Calculated properties

formula & symmetry & system & method & result & expt. \\
\hline
rhombohedral Li1 N1 O3 & No. 167 & - & DFT-PBE & volume 10.0 Å³/atom & - \\
CsH2PO4 & P21/m & - & HSE06@PBE & calculated smallest direct gap 7.304 eV & - \\
PtPdNi$_{2}$ & #160 & - & WC & density of states within about 0.2 eV of the Fermi level 1.508 states/eV per atom; mean Fermi velocity 2.791 10⁵ m/s; spin polarisation near the Fermi level -62.20 %; largest spin moment on one atom 0.800 μB & - \\
Ge$_{2}$HfSiN$_{4}$O$_{2}$ & #1 & - & DFT-PBE & lattice constant a 5.221 Å; lattice constant b 5.712 Å; lattice constant c 5.726 Å; density 4.832 g/cm³; mean distance to the nearest neighbour 1.768 Å; shortest distance from Ge to its first shell of neighbours 1.785 Å & - \\
ordered Ga$_{0.5}$Al$_{1.5}$O$_{3}$ & #146 & -2% uniaxial strain along [11-20] & DFT-PBEsol & energy relative to the unstrained cell 4.228 meV/atom; uniaxial stress, positive in tension -7.358 GPa & - \\
Pb$_{3}$Hf$_{3}$N$_{8}$ & #44 & - & DFT-HSE06 & calculated smallest direct gap 0.635 eV & - \\
SnHfO3 & Pm-3m & - & PBE+U & hole mass (harmonic mean over directions) 0.403 m_e; shear modulus (Hill average) 82.74 GPa; Young's modulus (Hill average) 213.1 GPa; elastic constant C11 324.9 GPa; elastic constant C12 88.69 GPa & - \\
rock salt HfN & - & - & DFT-PBE & density of states within about 0.2 eV of the Fermi level 0.305 states/eV per atom; mean Fermi velocity 10.83 10⁵ m/s; shear modulus (Hill average) 162.8 GPa; Young's modulus (Hill average) 406.8 GPa; elastic constant C11 584.8 GPa; elastic constant C12 113.0 GPa & shear modulus 141 GPa (isotropic average), Young's modulus 420 GPa (ceramic, 298 K, stoichiometric, porosity unknown), C11 679 GPa (295 K, neutron scattering), C12 119 GPa (rock salt) \\
SiGe & P3m1 & - & Tersoff (force field) & bulk modulus 86 GPa & - \\
GaBPSb & #25 & - & MACE-MPA-0 (machine-learned potential) & volume 18.9 Å³/atom & - \\
L12 MnPt3 & Pm-3m & at 12 GPa & DFT-r2SCAN & calculated band gap 0.00 eV & - \\
AlB2-type TaB$_{2}$ & - & - & PET-MAD-S 1.6 (machine-learned potential) & shear modulus (Hill average) 200.2 GPa; Young's modulus (Hill average) 474.2 GPa; elastic constant C11 501.6 GPa; elastic constant C12 106.1 GPa; elastic constant C13 158.8 GPa; elastic constant C33 405.2 GPa & shear modulus 228 GPa (powder), Young's modulus 478 GPa (ceramic, 298 K, extrapolated to zero porosity) \\